PBEsol gives AgBePt2 (Fm-3m) a volume of 13.9 Å³ per atom.
r2SCAN predicts that Ni3IrSi4 (Cc) (uniaxial strain ∥ [001]: -0.8%) has a volume of 12.5 Å³ per atom.
As measured, SiO2 (C2221) has a volume of 15.08 Å³/atom (diffraction). PBEsol predicts that orthorhombic tridymite (SiO2) (C2221) has a volume of 15.4 Å³ per atom.
SevenNet-l3i5 (machine-learned potential) gives SnPbCd2Li4 (R-3m) a volume of 19.6 Å³ per atom.
PET-OMat-S (machine-learned potential) gives Ba2YTaF12 (C222) (-1% uniaxial strain along [010]) a volume of 16.0 Å³ per atom.
PBEsol predicts that Ga3Au (Pm-3n) (under 5 GPa) has a volume of 16.6 Å³ per atom.
In experiments on unstrained ZnTe (F-43m), the volume is 28.22 Å³/atom (diffraction). PBEsol predicts that ZnTe (P63mc) (uniaxial strain ∥ [0001]: +0.5%) has a volume of 27.8 Å³ per atom.
LDA gives AlScN2 (C2/m) (under biaxial strain of +3% in the (001) plane) a volume of 10.0 Å³ per atom.
PET-OMat-S (machine-learned potential) gives HfVTi2O8 (Cmm2) a volume of 11.1 Å³ per atom.
PBE gives V2S5 (Pbam) (under 1.5 GPa) a volume of 22.1 Å³ per atom.
Measurements on unstrained InKP2S7 (C2) find a volume of 24.74 Å³/atom (diffraction). r2SCAN gives InKP2S7 (C2) (under biaxial strain of -1.5% in the (010) plane) a volume of 25.0 Å³ per atom.
r2SCAN predicts that Al5W (P6322) has a volume of 15.1 Å³ per atom.
In experiments on unstrained Cs2SnI6 (Fm-3m), the volume is 43.67 Å³/atom (293 K, diffraction). PBEsol gives Cs2SnI6 (Fm-3m) (-3% biaxial strain in the (001) plane) a volume of 41.7 Å³ per atom.
PBEsol gives PdCoFe (P3m1) (uniaxial strain ∥ [0001]: -1%) a volume of 12.3 Å³ per atom.
r²SCAN+D3(BJ)-ATM predicts that NbZrCN (P4mm) (P4mm configuration, 17% heteroatomic pairs) has a volume of 11.7 Å³ per atom.
PBEsol gives NaGaZr2O6 (P4/mmm) a volume of 13.6 Å³ per atom.
MACE-MPA-0 (machine-learned potential) gives NiTaSi2 (I4/mmm) (under 7.5 GPa) a volume of 13.0 Å³ per atom.
PBE predicts that ScZn2CuSe4 (I-42m) (under biaxial strain of -3% in the (001) plane) has a volume of 23.6 Å³ per atom.
LDA predicts that Ru2HfTiN2 (P4mm) has a volume of 12.0 Å³ per atom.
As measured, unstrained NaS (R-3m) has a volume of 26.23 Å³/atom (diffraction). r2SCAN predicts that beta-NaS (P63/mmc) (under biaxial strain of +1% in the (0001) plane) has a volume of 22.1 Å³ per atom.
PBE gives RbCs5Br6 (P2/m) (uniaxial strain ∥ [100]: -1.6%) a volume of 41.2 Å³ per atom.
Experiment gives unstrained YRh2 (Fd-3m) a volume of 17.56 Å³/atom (diffraction). PBEsol predicts that YRh2 (Fd-3m) (-1.5% biaxial strain in the (001) plane) has a volume of 17.0 Å³ per atom.
r2SCAN gives wurtzite SiGe (P63mc) a volume of 21.3 Å³ per atom.
PW91 predicts that NbAlO4 (P21/c) (under 9 GPa) has a volume of 9.3 Å³ per atom.